Measurements on Sr3(PO4)2 (R-3m) find a volume of 12.76 Å³/atom (300 K, diffraction). optB88-vdW gives alpha-Sr3(PO4)2 [R-3m] a volume of 12.9 Å³ per atom.
When Sn4As3 (R-3m) is measured, the volume is 24.76 Å³/atom (diffraction). rev-vdW-DF2 predicts that rhombohedral Sn<sub>4</sub>As<sub>3</sub> [#166] has a volume of 25.6 Å³ per atom.
PET-MAD (a learned potential that was trained on r2SCAN), at its own relaxed structure and not DFT's predicts that CaI2 [P-3m1] has a volume of 42.4 Å³ per atom.
In experiments on Rb (Im-3m), the volume is 88.37 Å³/atom (77 K, diffraction). vdW-DF2 gives Rb [Im-3m] a volume of 85.1 Å³ per atom.
Measurements on CrAs (Pnma) find a volume of 15.57 Å³/atom (diffraction). AM05 gives orthorhombic CrAs a volume of 13.7 Å³ per atom.
Measurements on LaCu2 (P6/mmm) find a volume of 20.76 Å³/atom (diffraction). DFT (PBEsol) gives hexagonal LaCu<sub>2</sub> [#191] a volume of 19.8 Å³ per atom.
As measured, MnS (F-43m) has a volume of 21.95 Å³/atom (diffraction). OFR2 predicts that beta-MnS [F-43m] has a volume of 20.0 Å³ per atom.
When SrTa2O6 (Pnma) is measured, the volume is 13.12 Å³/atom (diffraction). RPBE predicts that alpha-SrTa<sub>2</sub>O<sub>6</sub> has a volume of 13.9 Å³ per atom.
DFT (PBEsol) predicts that barite-type PbSO<sub>4</sub> has a volume of 13.2 Å³ per atom.
In the lab, CsYZnSe3 (Cmcm) shows a volume of 29.82 Å³/atom (153 K, diffraction). SCAN predicts that orthorhombic CsYZnSe<sub>3</sub> [#63] has a volume of 30.3 Å³ per atom.
MS2 predicts that MAX-phase Ti<sub>2</sub>AlN has a volume of 13.0 Å³ per atom.
DFT (PBE) gives rhombohedral Sc<sub>3</sub>CrO<sub>6</sub> [#148] a volume of 11.5 Å³ per atom.